Computed values

formula  symmetry  system  functional  remark  result  experiment
Hf4CN3  Pm-3m, no. 221  neutral vacancy on the C sublattice, 32-atom cell, from the pure elements  r2SCAN meta-GGA  -  energy of formation 2.18 eV  -
Cs4Sn3PbI12  Pm, no. 6  -  DFT (PBE)  -  directionally averaged hole effective mass (harmonic mean) 2.840 m_e; E_mix (ref. CsPbI3 and CsSnI3, both Pnma) 0.103 meV per atom  -
SnGeO4 (100)  P-421m, no. 113  9.3 Å film  DFT (PBE)  -  surface formation energy 0.89 J/m2  -
HfSe2  -  two-dimensional crystal  DFT-LDA  -  valence band maximum below the vacuum level 5.62 eV  -
AgCu2Al3 (110)  P2/m, no. 10  4.8 Å film  DFT (PBEsol)  doubtful  near-Fermi-level density of states (DOS, window half-width ≈ 0.2 eV) 0.260 states/eV per atom  -
EuGa4  I4/mmm, no. 139  -  DFT (PBEsol)  -  largest local spin magnetic moment μ_spin 6.739 μB  -
HfZrN2 (11-20)  P-6m2, no. 187  7.9 Å film  DFT (PBE)  -  WF 3.83 eV  -
HfZrS2Se2  -  sheet  r2SCAN meta-GGA  -  electron affinity χ 5.19 eV  -
LiC  Immm, no. 71  B atom occupying a C lattice site, 1 in 16  r2SCAN meta-GGA  -  energy of substitution 2.60 eV  -
TaSe2  P63/mmc, no. 194  two-dimensional crystal, 3 layers  PBE+D3(BJ)  -  cleavage energy 0.58 J/m2  -
La3Sn  Pm-3m  -  DFT (PBE)  -  cell length a 5.048 Å  a = 5.125 Å (diffraction)
Ti2AlN  P63/mmc  (11-20) surface, 4.4 Å film  DFT (PBEsol)  -  ⟨d_NN⟩ 2.162 Å; separation of the film's two opposite outermost atomic planes 2.874 Å; minimum atomic pair distance r_min 1.922 Å  -